body-centered cubic Rb: theory against experiment

### Volume
| source | value | notes |
|---|---|---|
| DFT (LDA) | 77.49 Å³/atom | calculated |
| DFT-PBE | 91.04 Å³/atom | calculated |
| r2SCANh | 95.51 Å³/atom | calculated |
| DFT-r2SCAN | 94.72 Å³/atom | calculated |
| PBEsol+D3(BJ) | 78.81 Å³/atom | calculated |
| PBE0 | 94.27 Å³/atom | calculated |
| WC | 72.32 Å³/atom | calculated |
| DFT-PBEsol | 86.18 Å³/atom | calculated |
| PBEsol+SOC | 86.19 Å³/atom | calculated |
| revPBE+D3 | 89.81 Å³/atom | calculated |
| DFT-HSE06 | 93.95 Å³/atom | calculated |
| optB88-vdW | 71.35 Å³/atom | calculated |
| optB86b-vdW | 84.72 Å³/atom | calculated |
| r2SCAN+SOC | 94.56 Å³/atom | calculated |
| expt. | 87.10 Å³/atom | 5 K, diffraction |
| expt. | 88.56 Å³/atom | 90 K, diffraction |

### Shear modulus
| source | value | notes |
|---|---|---|
| DFT-r2SCAN | 0.91 GPa | calculated |
| PBE+D4 | 1.01 GPa | calculated |
| AM05 | 0.92 GPa | calculated |
| revPBE | 0.8 GPa | calculated |
| r2SCAN+rVV10 | 1.05 GPa | calculated |
| WC | 2.96 GPa | calculated |
| DFT (LDA) | 0.95 GPa | calculated |
| DFT-PBEsol | 0.94 GPa | calculated |
| PET-OMat-S (machine-learned potential) | 0.55 GPa | calculated |
| vdW-DF | 1.87 GPa | calculated |
| rev-vdW-DF2 | 0.98 GPa | calculated |
| PBEsol+D3 | 1.33 GPa | calculated |
| r2SCAN+D3(BJ)+SOC | 1.05 GPa | calculated |
| optB88-vdW | 2.32 GPa | calculated |
| expt. | 0.91 GPa | bcc, 298 K, annealed |
| expt. | 0.912 GPa | bcc (A2) |